Simulation summary

rhombohedral In₃Al₂As₅ (indium aluminum arsenide) (No. 160), (0001) biaxial strain, ε = -1% / DFT (r2SCAN) / computed minimum direct band gap: 0.735 eV
monoclinic ZrPtS₄ (zirconium platinum sulfide) (No. 10), (100) biaxial strain, ε = -1.5% / PET-OMAD-S+D3(BJ) (machine-learned potential) / mean atomic volume: 18.1 Å3/atom
rosiaite (lead metaantimonate), at 6 gigapascals / DFT (PBE) / unit-cell parameter a: 5.335 angstrom / c-axis lattice parameter: 5.229 angstrom / D_calc: 7.043 g/cm³ / average nearest-neighbor distance: 2.066 angstrom / minimum first-shell coordination distance d_min of O: 2.009 angstrom / maximum first-shell O–neighbour separation r_max: 2.009 angstrom [experiment: PbSb2O6 (P-31m) at ambient pressure: a = 5.295, c = 5.372 Å (diffraction)]
orthorhombic molybdenum phosphide (MoP) (No. 62) / PET-MAD-S 1.6 (machine-learned potential) / ΔEf: -0.61 eV atom⁻¹
trigonal YScAlN₃ (yttrium scandium aluminum nitride) (No. 156) / DFT (PBEsol) / ΔEf: -1.61 eV atom⁻¹
orthorhombic Ta-W-Mo compound Ta₂WMo₂ (No. 69), under uniaxial strain of +0.8% in the [001] direction / EAM (force field) / E_strain: 0.911 meV/atom / longitudinal stress in uniaxial tension (+) or compression (−): 2.230 GPa
orthorhombic NaCuInS₃ (sodium copper indium sulfide) (No. 44) / LDA (VWN) / DOS near EF (about ±0.2 eV): 0.446 states/eV per atom
orthorhombic ruthenium diselenide (RuSe₂) (No. 58), in the unit cell of FeSe₂ / HSEsol / computed band-gap energy: 1.27 eV [experiment: unstrained RuSe2 (pyrite, Pa-3): optical gap = 1.0 eV (polycrystal)]
trigonal Zn₄Se₃Te (No. 156) / DFT (PBEsol) / hole conductivity effective mass (directional harmonic mean): 0.241 m_e
face-centered cubic copper / DFT (PBE) / D_calc: 8.747 g/cm³ / average nearest-neighbor distance: 2.574 angstrom / unit-cell parameter a: 3.641 angstrom / average Cu-site bond length (12 nearest neighbors): 2.574 angstrom [experiment: density = 8960 kg/m³ (at STP), a = 3.61 Å (cubic)]
triclinic In₈SnSiO₁₆ (No. 2), at 6 gigapascals / DFT (PBE) (remark: doubtful) / hole conductivity effective mass (directional harmonic mean): 9.181 m_e
monoclinic ZrTa₂C₃ (zirconium tantalum carbide) (No. 11), under uniaxial strain of +1% in the [001] direction / r2SCAN+rVV10 / DOS near EF (about ±0.4 eV): 0.275 states/eV per atom
rhombohedral SrZr₃O₆ (strontium zirconium oxide) (No. 155), at 15 gigapascals / DFT (LDA) (remark: doubtful: the gap is so narrow that the bands may be crossed or inverted) / computed minimum direct band gap: 0.275 eV
monoclinic indium monoselenide / r2SCAN+rVV10 (remark: without LO-TO splitting) / top zone-centre optical mode: 220 cm^-1 [experiment: InSe (γ (3R), R3m): highest zone-centre phonon = 225 cm⁻¹ (single crystal, A1 nonpolar mode, Raman scattering)]
tetragonal zinc chromite (ZnCr₂O₄) (No. 141) / hybrid DFT (HSE06) / computed minimum direct band gap: 4.341 eV / highest spin magnetic moment among all atomic sites: 2.849 μB
hexagonal Lu-Ni compound LuNi₅ (No. 191) / WC / DOS near EF (about ±0.2 eV): 1.003 states/eV per atom / spin polarization near the Fermi level: -24.37 % / highest spin magnetic moment among all atomic sites: 0.341 μB